First-principles data

AlRh₂Np₂ (P4/mbm) by PBEsol -> mean atomic volume 19 A^3/atom
Al₅NiCoRu₃ (P4mm), at 4 GPa by HSE06 -> mean atomic volume 12 A^3/atom
Ca3PbH2 (Cmcm) by PBEsol -> mean atomic volume 22 A^3/atom; vs observed: volume = 22.45 Å³/atom (296 K, diffraction)
Mg3BN3 (P4/mmm), +2% biaxial strain in the (001) plane by PBEsol -> mean atomic volume 11 A^3/atom; vs observed: unstrained Mg3BN3 (P63/mmc): volume = 12.46 Å³/atom (diffraction)
SnAg₄ (C2/m), +3.6% biaxial strain in the (100) plane by MACE-MPA-0 (machine-learned potential) -> mean atomic volume 19 A^3/atom
cubic ZnTe by HSE06 -> mean atomic volume 29 A^3/atom; vs observed: volume = 28.08 Å³/atom (diffraction)
FeErC₂ (Amm2) by HSE06 (remark: doubtful) -> mean atomic volume 12 A^3/atom
Zn4AlGaO7 (P63/mmc), +1.5% biaxial strain in the (0001) plane by CHGNet 0.3.0+D3(BJ) (machine-learned potential) -> mean atomic volume 11 A^3/atom
PtSiGe (I-4) by PBEsol -> mean atomic volume 17 A^3/atom
C6H14Fe2N4O4Se2 (P-1) by r²SCAN+D3(BJ) -> mean atomic volume 11 A^3/atom
L12 Al₃Ti, -1.5% biaxial strain in the (001) plane by MACE-MPA-0 (machine-learned potential) -> mean atomic volume 15 A^3/atom
Mg₄HgSSe₄ (R3m) by PET-MAD-S 1.6 (machine-learned potential) -> mean atomic volume 26 A^3/atom
BaCsP (F-43m) by PBEsol -> mean atomic volume 40 A^3/atom
Cu₄Cl₂IBr (I-4) by PET-OMAD-S+D3(BJ) (machine-learned potential) -> mean atomic volume 20 A^3/atom
SnInPd₃Ni (P3m1) by r2SCAN -> mean atomic volume 16 A^3/atom
AgPt₂ (Cmcm) by SevenNet-0 (machine-learned potential) -> mean atomic volume 16 A^3/atom
Ge₂Si₃ (Imma), +1% biaxial strain in the (010) plane by Tersoff (force field) -> mean atomic volume 21 A^3/atom
CuNi₄Pt₅ (P4/mmm) by LDA (remark: doubtful) -> mean atomic volume 13 A^3/atom
CsSe₃ (P-1), +1.6% uniaxial strain along [001] by PBEsol -> mean atomic volume 34 A^3/atom
SnAlRu₃Y (P6₃/mmc), +1.2% biaxial strain in the (0001) plane by PBEsol -> mean atomic volume 18 A^3/atom
CuNi₄Se₈ (F-43m) by r2SCAN (remark: doubtful: the cells may be in different spin or electronic states, so their differences needn't come from the stated change) -> mean atomic volume 19 A^3/atom
C₆H₄BrNO (P2₁), at 2 GPa by r²SCAN+D4 -> mean atomic volume 10 A^3/atom; vs observed: C6H4BrNO (P21) at ambient pressure: volume = 11.84 Å³/atom (100 K, diffraction)
Ni₄PdPtFe₂ (Pmm2) by PBEsol -> mean atomic volume 12 A^3/atom
TiSiC2 (Pmm2) by rev-vdW-DF2 -> mean atomic volume 11 A^3/atom
Cd3Sn3S4Se2 (C2/m) by r2SCAN -> mean atomic volume 23 A^3/atom
Li₂C₂N₂SeS (P1), P1 order with 67% unlike pairs by PBEsol -> mean atomic volume 22 A^3/atom
Ni₆Nb₇ (R-3m), at 10 GPa by r2SCAN -> mean atomic volume 14 A^3/atom
B₆NP₄As (P3m1) by PBEsol -> mean atomic volume 11 A^3/atom
Pb₄S₃Te (C2/c) by PBEsol -> mean atomic volume 28 A^3/atom
Lu2C2N4O (C2/c), -1.5% biaxial strain in the (001) plane by r2SCAN -> mean atomic volume 11 A^3/atom
GaZnCuIr (I-4m2) by r2SCAN -> mean atomic volume 13 A^3/atom
Sr2LuBiO6 (C2/m) by PBEsol -> mean atomic volume 15 A^3/atom